Calculated properties

Within DFT (PBE), As₂Nb in Pa3̄ is found to have a density of 6.230 g/cm³, a mean distance to the nearest neighbour of 2.600 Å, a lattice constant a of 6.373 Å and a shortest distance from Nb to another atom of 2.660 Å. Experimentally, As2Nb (monoclinic, C2/m) has a density of 7.41 g/cm³.
Ba₂O₆PbZr in P4/mmm was studied in DFT (PBEsol), where its density equals 7.338 g/cm³, its mean distance to the nearest neighbour equals 2.271 Å, its lattice constant a equals 4.238 Å, its lattice constant c equals 8.431 Å and its mean distance from the Zr site to its 6 nearest neighbours equals 2.098 Å.
Within DFT (PBE), CGeSnTi in Pmm2 is found to have a density of 5.321 g/cm³, a mean distance to the nearest neighbour of 2.218 Å, a lattice constant a of 3.446 Å, a lattice constant b of 3.461 Å, a lattice constant c of 6.574 Å and a mean distance from the Ti site to its 2 nearest neighbours of 2.017 Å.
Al₃GaSb₄ in I2₁2₁2₁ was studied in DFT-LDA, where its density equals 4.635 g/cm³, its mean distance to the nearest neighbour equals 2.642 Å, its lattice constant a equals 6.114 Å, its lattice constant b equals 6.114 Å and its lattice constant c equals 24.45 Å.
Within DFT (PBE), Co₃Fe in Pm3̄m is found to have a density of 8.612 g/cm³, a mean distance to the nearest neighbour of 2.512 Å, a lattice constant a of 3.553 Å and a mean distance from the Co site to its 12 nearest neighbours of 2.512 Å.
O₆PbTi₂Zr in P4/mmm was studied in DFT (PBEsol), where its density equals 7.137 g/cm³, its mean distance to the nearest neighbour equals 2.074 Å, its lattice constant a equals 3.753 Å, its lattice constant c equals 8.099 Å and its mean distance from the Zr site to its 12 nearest neighbours equals 2.484 Å.
Within DFT (PBE), BSc₃Sn in Pm3̄m is found to have a density of 4.356 g/cm³, a mean distance to the nearest neighbour of 2.520 Å, a lattice constant a of 4.654 Å and a mean distance from the Sn site to its 12 nearest neighbours of 3.291 Å. In the lab, it shows a = 4.571 Å (antiperovskite).
Within rev-vdW-DF2, CdF₂H₂Hg in Cmmm is found to have a density of 6.857 g/cm³, a mean distance to the nearest neighbour of 2.095 Å, a lattice constant a of 6.418 Å, a lattice constant b of 8.090 Å, a lattice constant c of 3.293 Å and a mean distance from the Hg site to its 2 nearest neighbours of 2.024 Å.
Within DFT (PBEsol), CsAgPb2Br6 in P4/mmm is found to have a density of 4.867 g/cm³, a mean distance to the nearest neighbour of 3.089 Å, a lattice constant a of 5.737 Å, a lattice constant c of 11.76 Å and a mean distance from the Ag site to its 12 nearest neighbours of 3.777 Å.
Within PBE+D3(BJ), O₈Sn₇Zn in I4mm is found to have a density of 6.188 g/cm³, a mean distance to the nearest neighbour of 2.194 Å, a lattice constant a of 3.846 Å, a lattice constant c of 37.16 Å and a mean distance from the Zn site to its 4 nearest neighbours of 2.035 Å.
Within DFT (PBE), cubic perovskite AlLaO₃ is found to have a density of 6.374 g/cm³, a mean distance to the nearest neighbour of 2.068 Å, a lattice constant a of 3.819 Å and a mean distance from the Al site to its 6 nearest neighbours of 1.910 Å. Measurements on it find a = 3.792 Å (cubic, cubic cell). Measurements on AlLaO3 (pseudocubic perovskite, R-3c) find a density of 6.51 g/cm³ (single crystal, 298 K).
Within DFT (PBEsol), BP in P6̄m2 is found to have a density of 3.400 g/cm³, a mean distance to the nearest neighbour of 2.173 Å, a lattice constant a of 2.975 Å, a lattice constant c of 2.663 Å and a shortest distance from B to another atom of 2.173 Å. Experimentally, BP (zincblende, F-43m) has a density of 2.9693 g/cm³.
ZrMoS2 in Pmm2 was studied in DFT (PBE), where its density equals 6.475 g/cm³, its mean distance to the nearest neighbour equals 2.537 Å, its lattice constant a equals 3.313 Å, its lattice constant b equals 3.366 Å, its lattice constant c equals 5.779 Å and its mean distance from the Mo site to its 6 nearest neighbours equals 2.522 Å.
CCr₄N₃ in Pm3̄m was studied in DFT (PBEsol) (remark: not the ground state), where its density equals 6.592 g/cm³, its mean distance to the nearest neighbour equals 2.021 Å, its lattice constant a equals 4.041 Å and its mean distance from the Cr site to its 6 nearest neighbours equals 2.021 Å.
Within PBE+D3(BJ), CdNTe₃ in C2/m is found to have a density of 6.907 g/cm³, a mean distance to the nearest neighbour of 2.287 Å, a lattice constant a of 6.405 Å, a lattice constant b of 11.75 Å, a lattice constant c of 6.625 Å and a β of the conventional cell of 100.7 °.
Within DFT (PBEsol), tetragonal F₆KSb in P4₂/mcm is found to have a density of 3.378 g/cm³, a mean distance to the nearest neighbour of 1.995 Å, a lattice constant a of 5.246 Å, a lattice constant c of 9.818 Å and a mean distance from the Sb site to its 6 nearest neighbours of 1.908 Å. As measured, it has a = 5.16, c = 10.07 Å (single crystal, single-crystal X-ray diffraction). As measured, F6KSb (cubic, Ia-3) has a density of 3.457 g/cm³.
Within DFT (PBEsol), FeCoNi in P3m1 is found to have a density of 9.041 g/cm³, a mean distance to the nearest neighbour of 2.456 Å, a lattice constant a of 2.456 Å, a lattice constant c of 6.099 Å and a mean distance from the Ni site to its 12 nearest neighbours of 2.463 Å.
Br₆Cs₂Se in Fm3̄m was studied in DFT (PBEsol), where its density equals 4.489 g/cm³, its mean distance to the nearest neighbour equals 2.844 Å, its lattice constant a equals 10.68 Å and its mean distance from the Cs site to its 12 nearest neighbours equals 3.779 Å.
InLiO in P4̄2m was studied in DFT (PBEsol), where its density equals 4.658 g/cm³, its mean distance to the nearest neighbour equals 1.993 Å, its lattice constant a equals 4.802 Å, its lattice constant c equals 8.518 Å and its mean distance from the Li site to its 2 nearest neighbours equals 1.847 Å.
Within DFT (PBE), O₃ScY in R3c is found to have a density of 4.635 g/cm³, a mean distance to the nearest neighbour of 2.108 Å, a lattice constant a of 5.578 Å, a lattice constant c of 14.51 Å and a mean distance from the Y site to its 6 nearest neighbours of 2.298 Å. Experimentally, O3ScY (perovskite, Pnma) has a density of 4.931 g/cm³ (from unit-cell volume).
Within DFT (PBEsol), CdSnTe₂ in R3̄m is found to have a density of 6.976 g/cm³, a mean distance to the nearest neighbour of 3.046 Å, a lattice constant a of 4.365 Å, a lattice constant c of 21.05 Å and a mean distance from the Sn site to its 6 nearest neighbours of 3.121 Å.
Within PBE+D3(BJ), GaSbSeTe₂ in R3m is found to have a density of 6.458 g/cm³, a mean distance to the nearest neighbour of 2.845 Å, a lattice constant a of 4.051 Å, a lattice constant c of 28.54 Å and a mean distance from the Ga site to its 6 nearest neighbours of 2.791 Å.
Within DFT (PBEsol), Pt in Fm-3m is found to have a density of 21.57 g/cm³, a mean distance to the nearest neighbour of 2.769 Å, a lattice constant a of 3.917 Å and a mean distance from the Pt site to its 12 nearest neighbours of 2.769 Å. Experimentally, it has a density of 21.45 g/cm³ (pure) and a = 3.92 Å (cubic).
face-centered cubic Al was studied in DFT (PBE), where its density equals 2.724 g/cm³, its mean distance to the nearest neighbour equals 2.855 Å, its lattice constant a equals 4.037 Å and its mean distance from the Al site to its 12 nearest neighbours equals 2.855 Å. In experiments on Al (Fm-3m), the density is 2.7 g/cm³ (cubic, 293 K) and a = 4.041 Å.